Simulation summary

Task: estimate the HSE12 result for 1T-PdSe2 (initial structure: 1T (octahedral)).
Answer: computed energy gap 0.00 eV
In the lab, PdSe2 (orthorhombic, Pbca) shows a band gap of 0.4 eV (polycrystal, thermal gap, p-type).

Q: What does hybrid DFT (HSE06) give for orthorhombic FeCuSi (No. 63) (at a pressure of 8 GPa)?
A: The net magnetization is 0.00 Bohr magnetons per atom.

Task: estimate the SevenNet-l3i5+D3(BJ) (machine-learned potential) result for monoclinic ordered Cu2Zn0.5Hg0.5GeSSe3 (No. 8) (-1.5% (001) biaxial strain).
Answer: energy difference ΔE with respect to the unstrained lattice 2.897 meV per atom and ⟨σ∥⟩ (tension positive) -1.456 GPa

Q: What does GAM give for monoclinic Cu2Al9 (No. 14)?
A: The electronic DOS in a window of about ±0.4 eV centered on the Fermi energy is 0.347 states/eV per atom.

Task: estimate the DFT (r2SCAN) result for tetragonal Co3Cd2 (No. 123).
Answer: electronic DOS in a window of about ±0.2 eV centered on the Fermi energy 0.547 states/eV per atom and max. atomic spin moment ms 2.123 Bohr magnetons

Q: What does AM05 give for CaGa2Se2Te2 (Cccm) (+3.6% biaxial strain in the (001) plane)?
A: The hole effective mass (harmonic mean over directions) is 0.581 m_e.

Q: What does DD-r2SCANH give for triclinic C9H5F3MoO3 (No. 1) (at a pressure of 2 GPa)?
A: The computed energy gap is 5.77 eV.

Task: estimate the AM05 result for orthorhombic Cu2CdSnSe4 (No. 25) (remark: doubtful: it includes the strain energy of another functional's geometry).
Answer: formation energy from the elements -0.32 eV per atom

Task: estimate the DFT (r2SCAN) result for MgCr2TaO6 (R3) (on the lattice of MgV2TaO6).
Answer: net magnetization 0.70 Bohr magnetons per atom

Task: estimate the BEEF-vdW result for tetragonal HfAlN (No. 129).
Answer: incompressibility 134 GPa

Q: What does HSE06+D3 give for monoclinic C3H8ClNO4 (No. 14) (at a pressure of 3 GPa)?
A: The computed smallest direct gap is 8.455 eV.

Task: estimate the DFT (PBEsol) result for monoclinic EuNi2In2 (No. 12) (remark: without LO-TO splitting).
Answer: maximum zone-center phonon frequency (no LO-TO splitting) 235 cm^-1

Task: estimate the DFT (PBEsol) result for monoclinic NaAl2S3I (No. 8).
Answer: formation energy from the elements -1.10 eV per atom

Task: estimate the DFT (r2SCAN) result for orthorhombic ordered In0.25Ga0.75P0.25Sb0.75 (No. 38) (-3% (100) biaxial strain).
Answer: distance from Sb to its farthest first-shell neighbor 2.761 Å and ε⊥ (normal to the (100) plane) 1.949 %

Task: estimate the DFT (PBEsol) result for kyanite (Al2SiO5) (biaxially strained by -3.6% in the (100) plane, cell otherwise fixed).
Answer: hole effective mass (harmonic mean over directions) 1.957 m_e, energy difference ΔE with respect to the unstrained lattice 37.80 meV per atom and ⟨σ∥⟩ (tension positive) -18.95 GPa

Q: What does M06-SX give for tetragonal BaAg2GeSe4 (No. 121) (fixed BaAg2SiSe4 cell)?
A: The computed energy gap is 1.18 eV.
In experiments on unstrained BaAg2GeSe4 (I222), the band gap is 1.57 eV (298 K, diffuse reflectance).

Task: estimate the optB86b-vdW result for cubic MgHfNi4 (No. 216).
Answer: electronic DOS in a window of about ±0.2 eV centered on the Fermi energy 0.704 states/eV per atom

Task: estimate the HSE12 result for hexagonal BaCuSi (No. 194).
Answer: electronic DOS in a window of about ±0.2 eV centered on the Fermi energy 0.405 states/eV per atom

Q: What does PET-MAD-S 1.6 (machine-learned potential) give for HgCd4SeTe4 (Cm) (at 4.5 GPa)?
A: The average volume per atom is 31.0 A^3/atom.

Q: What does DFT (PBEsol) give for tetragonal Mn4Si7 (No. 116) (-0.8% [001] uniaxial strain) (remark: doubtful)?
A: The mean electronic dielectric constant ε∞ is 26.04 and the n∞ (orientational average) is 5.103.

Task: estimate the DFT (PBEsol) result for WNi2Ga (P4/mmm).
Answer: electronic DOS in a window of about ±0.2 eV centered on the Fermi energy 0.828 states/eV per atom, ⟨vF⟩ 3.920 10⁵ m/s, VRH shear modulus G 88.68 GPa, polycrystalline Young's modulus (Hill) 235.1 GPa, elastic tensor component C11 351.6 GPa and elastic tensor component C12 151.7 GPa

Task: estimate the DFT (r2SCAN) result for B-type Y2O3 (+4.5% (010) biaxial strain).
Answer: average volume per atom 14.6 A^3/atom
In experiments on unstrained Y2O3 (Ia-3), the volume is 14.87 Å³/atom (diffraction).

Q: What does DFT (PBEsol) give for tetragonal MgLa2Cu3Al4 (No. 115) (-2.4% (100) biaxial strain)?
A: The average volume per atom is 18.9 A^3/atom.

Task: estimate the hybrid DFT (HSE06) result for MgRh2CoC (P4/mmm) (remark: doubtful: the run may have ended in a false, metastable or unconverged electronic or spin state).
Answer: minimum optical phonon frequency ω_min at the Γ point (imaginary modes negative) 127.1 cm^-1

Task: estimate the SOGGA result for cubic TiAuF6 (No. 225).
Answer: electronic DOS in a window of about ±0.2 eV centered on the Fermi energy 0.650 states/eV per atom

Q: What does DFT (r2SCAN) give for pre-perovskite PbTiO3 (at a pressure of 20 GPa)?
A: The computed smallest direct gap is 1.806 eV.

Q: What does hybrid DFT (HSE06) give for Fe5Sn4Si (P4/mmm)?
A: The net magnetization is 0.92 Bohr magnetons per atom.

Q: What does DFT (r2SCAN) give for antiperovskite La3InN (Pm-3m)?
A: The unit-cell edge length a is 5.138 Å, the crystal density is 6.679 g/cm3, the average nearest-neighbour interatomic distance is 2.782 Å, the shortest bond length from La to its first coordination sphere is 2.569 Å and the distance from La to its farthest first-shell neighbor is 2.569 Å.
In the lab, La3InN (Pm-3m) shows a = 5.128 Å (diffraction) and a density of 6.821 g/cm³ (cubic, calculated from X-ray lattice parameter).

Q: What does HSE06+D3(BJ) give for monoclinic C18H8N4Se2 (No. 12) (at a pressure of 1 GPa)?
A: The electronic DOS in a window of about ±0.4 eV centered on the Fermi energy is 0.056 states/eV per atom.

Q: What does PET-OMat-S (machine-learned potential) give for Rh8Co (I4/mmm)?
A: The VRH shear modulus G is 134.3 GPa, the polycrystalline Young's modulus (Hill) is 335.9 GPa, the elastic tensor component C11 is 428.0 GPa, the elastic tensor component C12 is 85.23 GPa, the elastic tensor component C13 is 160.2 GPa and the elastic tensor component C33 is 351.0 GPa.

Q: What does HSEsol give for tetragonal CrHfF6 (No. 139) (ferromagnetic (001) planes stacked antiferromagnetically)?
A: The net magnetization is 0.00 Bohr magnetons per atom.

Q: What does DFT (r2SCAN) give for PbHgS2 (P3m1)?
A: The computed smallest direct gap is 1.034 eV.